compound; symmetry; system; observed; functional; remark; result
AlGa2In3N6; R3, rhombohedral; -; -; GGA-PBEsol; -; "calculated maximum bandgap in the neighbourhood of the Fermi energy 0.562 eV; calculated energy gap between occupied and unoccupied states 0.562 eV"
In2PBi; I-42d, tetragonal; neutral vacancy on the P sublattice (V_P), supercell of 32 atoms; -; HSE; -; "calculated maximum bandgap in the neighbourhood of the Fermi energy 0.400 eV; calculated energy gap between occupied and unoccupied states 0.000 eV"
FeLa2LiO6; R-3, rhombohedral; Ra-on-La substitution (Ra_La), 1 out of 8; -; HSE; not the ground state; "calculated maximum bandgap in the neighbourhood of the Fermi energy 1.991 eV; calculated energy gap between occupied and unoccupied states 0.055 eV; total spin moment per cell 13 μ_B; max. atomic spin moment m_s 2.759 μ_B"
In6NP5; P3m1, trigonal; -; -; HISS; -; "calculated maximum bandgap in the neighbourhood of the Fermi energy 0.276 eV; calculated energy gap between occupied and unoccupied states 0.276 eV"
Al5Ga2N7; Imm2, orthorhombic; -; -; HSE; -; "calculated maximum bandgap in the neighbourhood of the Fermi energy 4.353 eV; calculated energy gap between occupied and unoccupied states 4.353 eV"
AlAuHf; F-43m, cubic; Ga-on-Al substitution (Ga_Al), 1 out of 16; -; HSE; -; "calculated maximum bandgap in the neighbourhood of the Fermi energy 0.924 eV; calculated energy gap between occupied and unoccupied states 0.924 eV"
Ga4N3P; I-42m; neutral P vacancy, 32-atom cell; -; r²SCAN; -; "calculated maximum bandgap in the neighbourhood of the Fermi energy 1.359 eV; calculated energy gap between occupied and unoccupied states 0.000 eV"
SrY2O4 (strontium yttrium oxide); Cmcm, orthorhombic; Ba-on-Sr substitution (Ba_Sr), 1 out of 4; undoped SrY2O4 (Pnma): band gap 6.1 eV (vacuum-ultraviolet reflectance); HSE; -; "calculated maximum bandgap in the neighbourhood of the Fermi energy 4.636 eV; calculated energy gap between occupied and unoccupied states 4.636 eV"